Calculated properties

When a (0001)-oriented hexagonal Ba3RhC3N3 surface (space group P63/m) (8.6 Å thick layer) is calculated with r2SCAN meta-GGA, the theoretical bandgap energy is 0.00 eV.
We ran DFT-LDA on orthorhombic GaO (gallium monoxide) (space group Immm) and found that its theoretical bandgap energy is 1.73 eV.
We ran HISS on the (0 0 1) face of orthorhombic Zr2TaGe6 (zirconium tantalum germanide) (space group C222) (13.9 Å thick layer) and found that its theoretical bandgap energy is 0.00 eV.
We ran HSE06 hybrid DFT on a (1 1 0)-oriented tetragonal intermetallic Fe5Pt4Pd surface (space group P4/mmm) (5.7 Å thick layer) and found that its theoretical bandgap energy is 0.00 eV.
We ran r2SCAN meta-GGA on a (1 0 1)-oriented tetragonal intermetallic MnRh5In4 surface (space group P4/mmm) (6.2 Å thick layer) and found that its theoretical bandgap energy is 0.00 eV.
We ran HSE06 hybrid DFT on CoAgRu (space group P2/m) and found that its theoretical bandgap energy is 0.00 eV.
We ran r2SCAN meta-GGA on the (1 1 0) face of tetragonal Ta2WMo3N4 (tantalum tungsten molybdenum nitride) (space group P4mm) (4.2 Å thick layer) and found that its theoretical bandgap energy is 0.00 eV.
When a (1 1 0)-oriented tetragonal intermetallic V3Mo2Pd surface (space group P4/mmm) (8.7 Å thick layer) is calculated with GGA-PBEsol, the theoretical bandgap energy is 0.00 eV.
When trigonal intermetallic YGa3Al2 (space group P-3m1) is calculated with HSE06 hybrid DFT, the theoretical bandgap energy is 0.00 eV.
We ran r2SCAN meta-GGA on a (1 0 0)-oriented tetragonal intermetallic Ca4Zn3In surface (space group I4/mmm) (10.4 Å thick layer) and found that its theoretical bandgap energy is 0.00 eV.
When Sc4OsCl4 (space group C2/c) is calculated with HSE06 hybrid DFT, the theoretical bandgap energy is 1.45 eV.
When a sheet of PbI2 (space group P3m1) (4 layers) is calculated with MGGAC, the theoretical bandgap energy is 3.15 eV. Experimentally, PbI2 (R-3m) has a band gap of 2.8 eV (film, 2 layers, scanning tunnelling spectroscopy).
We ran r2SCAN meta-GGA on monoclinic Hg3Zn2Te5 (mercury zinc telluride) (space group C2) and found that its theoretical bandgap energy is 0.32 eV.
We ran HSE06 hybrid DFT on the (010) surface of NaNiO2 (space group P21/c) (4.5 Å film) and found that its theoretical bandgap energy is 0.69 eV.
We ran HSE06 hybrid DFT on the (10-10) face of trigonal Ca2MgS3 (calcium magnesium sulfide) (space group P-3m1) (10.1 Å thick layer) and found that its theoretical bandgap energy is 2.75 eV.
We ran HSEsol on a (100) film of CaCuP2 (about 10 Å thick (on the ordered crystal's own axes), with La for the outermost Ca) and found that its theoretical bandgap energy is 0.00 eV.